r²SCAN+D3(BJ)-ATM run on Rb2NbSeBr5 (I4mm, no. 107) finished: formation energy per atom = -1.62 eV/atom
r2SCAN run on KCaBiI6 (P312, no. 149) finished: formation energy per atom = -1.39 eV/atom
r2SCAN run on LaAuInGe2 (I-4m2) finished: formation energy per atom = -0.49 eV/atom
HSE06 run on NiAlP (F-43m) (remark: doubtful: it includes the strain energy of another functional's geometry) finished: formation energy per atom = -0.61 eV/atom
SCAN run on BaAgO2 (Cmmm, no. 65) (remark: doubtful: it includes the strain energy of another functional's geometry) finished: formation energy per atom = -1.54 eV/atom
LDA run on Na2YSbS4 (P2/m, no. 10) finished: formation energy per atom = -1.40 eV/atom
PBEsol run on AuCu4 (I4/m, no. 87) finished: formation energy per atom = -0.02 eV/atom
vdW-DF3-opt2 run on Cd5SeTe4 (R3m) (remark: doubtful: it includes the strain energy of another functional's geometry) finished: formation energy per atom = -0.40 eV/atom
LDA run on HfZrPt2Ga4 (Amm2, no. 38) (remark: doubtful: it includes the strain energy of another functional's geometry) finished: formation energy per atom = -0.78 eV/atom
HSE06 run on MoTa2VC2 (Pm) (remark: doubtful: it includes the strain energy of another functional's geometry) finished: formation energy per atom = -0.57 eV/atom
PET-OMat-S (machine-learned potential) run on ordered Cs2Se0.5Te0.5 (R-3m, no. 166) finished: formation energy per atom = -1.06 eV/atom
r2SCAN run on Rb2PdCuF6 (Fm-3m, no. 225) finished: formation energy per atom = -2.24 eV/atom
MACE-MPA-0 (machine-learned potential) run on In5N2PAs2 (Imm2, no. 44) finished: formation energy per atom = -0.01 eV/atom
rSCAN run on CaZnGa2Si (Imm2) (remark: doubtful: it includes the strain energy of another functional's geometry) finished: formation energy per atom = -0.34 eV/atom
r2SCAN run on Ag4Zn2Ge (Cmmm, no. 65) finished: formation energy per atom = 0.09 eV/atom
PBEsol run on copper germanium telluride (Cu2GeTe3) (Imm2, no. 44) finished: formation energy per atom = -0.05 eV/atom; vs expt.: Cu2GeTe3 (phase not stated): formation enthalpy = -92 kJ/mol (298 K, EMF)
HSE06 run on BaCaNi (P21/m, no. 11) finished: formation energy per atom = -0.03 eV/atom
rSCAN run on Mg4VO5 (I4/m, no. 87) (remark: not the ground state; doubtful: it includes the strain energy of another functional's geometry) finished: formation energy per atom = -2.88 eV/atom
PET-OMat-S (machine-learned potential) run on Y2ZrC2N (C2/m, no. 12) finished: formation energy per atom = -0.83 eV/atom
r2SCAN run on ScNbB2 (Amm2) finished: formation energy per atom = -0.67 eV/atom
PET-MAD-S 1.6 (machine-learned potential) run on NaLiCa2AsP (Pm, no. 6) finished: formation energy per atom = -1.07 eV/atom
SCAN run on γ-iron disilicide finished: formation energy per atom = -0.08 eV/atom; vs expt.: FeSi2 (Cmce): formation enthalpy = -18.6 kcal/mol (298 K)
HSE06 run on TaMoRu3Co3 (P4mm) finished: formation energy per atom = 0.15 eV/atom
PBEsol run on MgCuZn2Se4 (I-42m, no. 121) finished: formation energy per atom = -0.60 eV/atom
LDA run on YOCl (R-3m) finished: formation energy per atom = -3.68 eV/atom; vs expt.: YOCl (P4/nmm): formation enthalpy = -1005 kJ/mol (powder, 298 K, solution calorimetry in 4 N HCl)
PET-OMAD-S (machine-learned potential) run on Zr3TaN (Pm-3m, no. 221) finished: formation energy per atom = -0.76 eV/atom
PBEsol run on Mg5HgO6 (P-6m2, no. 187) finished: formation energy per atom = -2.24 eV/atom
r2SCAN run on ScCu3AuSn (R3m, no. 160) finished: formation energy per atom = -0.26 eV/atom
PBEsol run on Cd2Hg2STe3 (R3m, no. 160) finished: formation energy per atom = -0.25 eV/atom
vdW-DF-cx run on MgCd3SeTe3 (Pmm2, no. 25) (remark: doubtful: it includes the strain energy of another functional's geometry) finished: formation energy per atom = -0.53 eV/atom
HSE06 run on Mo2Cu3Ag3 (Amm2) (remark: doubtful: it includes the strain energy of another functional's geometry) finished: formation energy per atom = 0.76 eV/atom
r2SCAN run on CsRbIn2Cl6 (Cm, no. 8) finished: formation energy per atom = -1.71 eV/atom